Crystal & Symmetry & Case & Functional & Remark & Highest-frequency Γ mode without LO–TO splitting [cm^-1] & expt. \\
\hline
CsIO$_3$ & R3m, no. 160 & - & DFT-HSE06 & without LO-TO splitting & 804 & - \\
Zr$_2$Se & P6$_3$/mmc, no. 194 & +1.5% (11-20) biaxial strain & DFT-PBEsol & without LO-TO splitting & 234 & - \\
CO$_2$ & P4$_2$/mnm, no. 136 & - & r2SCAN+D3(BJ) & without LO-TO splitting & 2371 & CO2 (alpha-CO2 (cubic), Pa-3): highest zone-centre phonon = 2344 cm⁻¹ (film, 65 K, infrared transmission spectroscopy) \\
SiC & Imm2, no. 44 & -0.8% (100) biaxial strain & DFT-PBEsol & without LO-TO splitting & 938 & unstrained SiC (3C (zinc blende), F-43m): highest zone-centre phonon = 797.5 cm⁻¹ (292 K, FTIR reflectance) \\
Ti3Cu4 & I4/mmm & +2% biaxial strain in the (001) plane, other dimensions held & EAM (force field) & doubtful: it relaxed to a cell whose proportions differ from the given one's by over 8%; without LO-TO splitting & 255 & - \\
RbCd4P2As & P4/mmm & - & DFT (LDA) & without LO-TO splitting & 262 & - \\
Rb2AuCuS2 & C2/m & - & SOGGA11 & without LO-TO splitting & 368 & - \\
Li2GaScO4 & P2/m & - & MACE-MPA-0 (machine-learned potential) & without LO-TO splitting & 567 & - \\